DFT results

| Formula | Space group | Case | observed | Functional | Remark | Result |
|---|---|---|---|---|---|---|
| Ti4CN | I-4m2 | under uniaxial strain of +1% in the [100] direction | - | DFT (PBE) | - | DOS near EF (about ±0.2 eV) 0.536 states/eV per atom |
| aluminum antimonide (AlSb) | - | -3% equibiaxial strain in (001) | unstrained AlSb (zincblende, F-43m): band gap = 1.6 eV (0 K) | GW (G0W0@PBE) | - | calculated bandgap energy 1.36 eV |
| Ag3Pt | Pm-3m | +2.25% biaxial strain in the (001) plane | - | r2SCAN meta-GGA | doubtful | DOS near EF (about ±0.2 eV) 0.243 states/eV per atom |
| tantalum niobium oxide (TaNbO5) | Pm | - | - | DFT (PBE) | - | calculated bandgap energy 2.14 eV |
| chromium bromide (CrBr3) | - | nanosheet, ε_biax = +1.5% in plane | - | r²SCAN+rVV10 | - | magnetic moment 0.75 μB/atom |
| ordered WS1.5Te0.5 | P3m1 | under uniaxial strain of -1.2% in the [1-100] direction | - | SevenNet-l3i5+D3(BJ) (machine-learned potential) | - | total energy per atom referenced to zero strain 0.999 meV/atom; uniaxial stress σ (positive in tension) -1.408 GPa |
| NbWCO | Pmma | constrained to the NbWCN lattice | - | SCAN | - | DOS near EF (about ±0.2 eV) 0.447 states/eV per atom |
| ordered InAs0.5P0.5 | P-4m2 | +2.4% equibiaxial strain in (001) | - | DFT (PBEsol) | - | lattice parameter a 4.331 Å; lattice constant c 5.817 Å; calculated density 5.106 g/cm^3; average nearest-neighbor distance 2.595 Å; shortest In–X distance (X in the first shell) 2.582 Å; first-shell In bond distance (max.) 2.636 Å |
| rock-salt InN | Fm-3m | NaCl-type starting structure | InN (P63mc): volume = 15.39 Å³/atom (diffraction) | SCAN | - | volume 12.5 Å^3/atom |
| ordered Ge0.25Si0.75 | P-4m2 | +2% equibiaxial strain in (100) | - | r2SCAN meta-GGA | - | total energy per atom referenced to zero strain 10.66 meV/atom; mean biaxial stress (tension positive) 4.017 GPa |
| scheelite-type NaReO4 | - | - | formation enthalpy = -249.4 kcal/mol (298 K) | LAK | doubtful: it includes the strain energy of another functional's geometry | ΔHf -2.05 eV/atom |
| Bi2MnGeTe5 | P3m1 | - | - | HSE03 | - | magnetic moment 0.56 μB/atom |
| MnNiPO5 | C2/c | - | - | r2SCAN meta-GGA | - | magnetic moment 0.25 μB/atom |
| magnesium zirconium hafnium oxide (Mg2ZrHfO6) | P4/mmm | - | - | DFT (PBE) | doubtful | ⟨ε∞⟩ 5.149; n∞ (orientational average) 2.269 |
| cubic SrTiO3 | Pm-3m | +3% biaxial strain in the (001) plane | unstrained SrTiO3 (cubic perovskite, Pm-3m): electronic permittivity = 5.1 (single crystal, ellipsometry) | DFT (PBE) | - | ⟨ε∞⟩ 6.315 |
| niobium vanadium oxide (NbVO5) | Cm | -1.2% equibiaxial strain in (001) | - | DFT (PBEsol) | - | volume 12.8 Å^3/atom |
| EuAuIn4Ga intermetallic | Pnma | - | - | PBE+U | - | lattice parameter a 18.77 Å; cell parameter along the b axis 4.943 Å; lattice constant c 7.633 Å |
| lonsdaleite (C) | - | - | C (cubic, Fd-3m): bulk modulus = 442 GPa (298 K) | r2SCAN meta-GGA | - | bulk modulus K 452 GPa |
| Si8C7Ge | Pm | - | - | PET-OMat-S (machine-learned potential) | - | Hill-averaged shear modulus GH 144.2 GPa; Hill-averaged Young's modulus 340.2 GPa |
| cesium tantalum niobium oxide (Cs2TaNbO6) | P4/mmm | - | - | DFT (PBE) | - | me* 0.42 mₑ |
| Zr4S5TeSe2 | Cm | - | - | DFT (PBEsol) | - | volume 24.0 Å^3/atom |
| B6As | R-3m | - | - | PET-MAD-S 1.6+D3(BJ) (machine-learned potential) | - | volume 9.1 Å^3/atom |
| BaHg2Si2Se7 | Pc | +3% biaxial strain in the (001) plane, other dimensions held | - | DFT (PBE) | - | me* 0.34 mₑ |
| La3YO6 | Pm | - | - | DFT (PBE) | - | calculated lowest direct band-gap energy E_dir 4.019 eV |